Simulation summary

Within DFT (PBE), InGaPSb (space group P3m1) (-2.4% biaxial strain in the (0001) plane) is found to have a cell length a of 4.187 Å, a lattice constant c of 7.139 Å, a crystal density of 5.168 g/cc, a nearest-neighbor distance averaged over all atoms of 2.493 Å, a minimum first-shell distance around Sb of 2.619 Å and a largest Sb–ligand distance in the first coordination shell of 2.859 Å.
lithium selenogallate (LiGaSe₂) (space group Fdd2) was studied in DFT (PBE), where its cell length a equals 8.385 Å, its unit-cell parameter b equals 8.387 Å, its lattice constant c equals 11.01 Å, its crystal density equals 4.025 g/cc and its nearest-neighbor distance averaged over all atoms equals 2.480 Å. Experimentally, LiGaSe2 (Pna21) has a density of 4.24 g/cm³ (single crystal, calculated from X-ray cell).
Within DFT (PBEsol), TiSnS4 (space group Pc) is found to have a cell length a of 5.940 Å, a unit-cell parameter b of 6.305 Å, a lattice constant c of 6.151 Å, a crystal density of 4.295 g/cc, a nearest-neighbor distance averaged over all atoms of 2.454 Å and a conventional unit cell angle β of 98.25 deg.
RbAuC2N2 (space group R-3) (+1.6% biaxial strain in the (0001) plane) was studied in DFT (PBE), where its cell length a equals 8.146 Å, its lattice constant c equals 26.16 Å, its crystal density equals 3.326 g/cc, its nearest-neighbor distance averaged over all atoms equals 1.625 Å, its minimum first-shell distance around Rb equals 3.067 Å and its largest Rb–ligand distance in the first coordination shell equals 3.134 Å.
Within DFT (PBEsol), RbKAu₂ (space group Fm3̄m) (at 3 GPa) is found to have a cell length a of 7.585 Å, a crystal density of 7.892 g/cc, a nearest-neighbor distance averaged over all atoms of 3.284 Å, a minimum first-shell distance around K of 3.284 Å, a largest K–ligand distance in the first coordination shell of 3.284 Å and a change in cell volume of -11.70 %.
ZrNbMn (space group Imma) was studied in DFT (PBE), where its cell length a equals 5.299 Å, its unit-cell parameter b equals 5.521 Å, its lattice constant c equals 7.093 Å, its crystal density equals 7.653 g/cc and its nearest-neighbor distance averaged over all atoms equals 2.708 Å.
Fe₆Co₂PtNi₃ (space group Pm) (+2.4% biaxial strain in the (001) plane) was studied in DFT (PBE), where its cell length a equals 5.903 Å, its unit-cell parameter b equals 3.659 Å, its lattice constant c equals 6.952 Å, its crystal density equals 9.548 g/cc, its nearest-neighbor distance averaged over all atoms equals 2.487 Å and its minimum first-shell distance around Fe equals 2.444 Å.
Within DFT (PBE), anti-NiAs-type niobium(III) nitride is found to have a cell length a of 2.982 Å, a lattice constant c of 5.564 Å, a crystal density of 8.286 g/cc, a nearest-neighbor distance averaged over all atoms of 2.213 Å, a minimum first-shell distance around N of 2.213 Å and a largest N–ligand distance in the first coordination shell of 2.213 Å. In experiments on NbN (P63/mmc), a = 2.968, c = 5.548 Å (hexagonal). In experiments on NbN (hexagonal), the density is 8.4 g/cm³.
TiTa₃Co₈ (space group P3m1) was studied in DFT-LDA, where its cell length a equals 4.642 Å, its lattice constant c equals 7.572 Å, its crystal density equals 12.48 g/cc and its nearest-neighbor distance averaged over all atoms equals 2.438 Å.
Bi-IV (space group Cmce) was studied in DFT (PBEsol), where its cell length a equals 11.23 Å, its unit-cell parameter b equals 6.613 Å, its lattice constant c equals 6.621 Å, its crystal density equals 11.29 g/cc, its nearest-neighbor distance averaged over all atoms equals 3.306 Å and its minimum first-shell distance around Bi equals 3.250 Å. Measurements on Bi (Cmce) find a = 4.53, c = 4.87 Å (film, 1 layer, 295 K, STM, on the paper's own axes). Measurements on Bi (α, R-3m) find a density of 9790 kg/m³ (293 K).
CdZn₃S₂Te₂ (space group Cmm2) (+0.5% uniaxial strain along [001]) was studied in r2SCAN meta-GGA, where its cell length a equals 8.262 Å, its unit-cell parameter b equals 8.360 Å, its lattice constant c equals 5.862 Å, its crystal density equals 5.150 g/cc, its nearest-neighbor distance averaged over all atoms equals 2.471 Å and its minimum first-shell distance around S equals 2.386 Å.
NbOS (space group Cmmm) was studied in DFT (PBEsol), where its cell length a equals 6.710 Å, its unit-cell parameter b equals 8.546 Å, its lattice constant c equals 3.172 Å, its crystal density equals 5.148 g/cc and its nearest-neighbor distance averaged over all atoms equals 2.171 Å.
Within DFT (PBEsol), La₃FeAl₂O₉ (space group P4/mmm) is found to have a cell length a of 3.773 Å, a lattice constant c of 11.39 Å, a crystal density of 6.870 g/cc, a nearest-neighbor distance averaged over all atoms of 2.041 Å, a minimum first-shell distance around La of 2.667 Å and a largest La–ligand distance in the first coordination shell of 2.686 Å.
rock-salt caesium chloride (space group Fm3̄m) (+1% uniaxial strain along [111]) was studied in DFT (PBEsol), where its cell length a equals 6.906 Å, its crystal density equals 3.396 g/cc, its nearest-neighbor distance averaged over all atoms equals 3.453 Å, its minimum first-shell distance around Cs equals 3.453 Å, its largest Cs–ligand distance in the first coordination shell equals 3.453 Å and its mean lateral strain ε_lat equals -0.383 %. Measurements on unstrained CsCl (halite type, Fm-3m) find a density of 3.23 g/cm³ (high-temperature phase). Measurements on unstrained CsCl (β, NaCl type, Fm-3m) find a = 6.94 Å.
MnCoNi₂ (space group Pmmm) (-1.6% biaxial strain in the (001) plane) was studied in DFT (PBEsol) (remark: not the ground state), where its cell length a equals 2.430 Å, its unit-cell parameter b equals 3.481 Å, its lattice constant c equals 4.985 Å, its crystal density equals 9.105 g/cc, its nearest-neighbor distance averaged over all atoms equals 2.430 Å and its largest Ni–ligand distance in the first coordination shell equals 2.543 Å.
Within DFT (PBEsol), TiNiSi₂ (space group P4/mmm) is found to have a cell length a of 3.777 Å, a lattice constant c of 3.501 Å, a crystal density of 5.412 g/cc and a nearest-neighbor distance averaged over all atoms of 2.575 Å.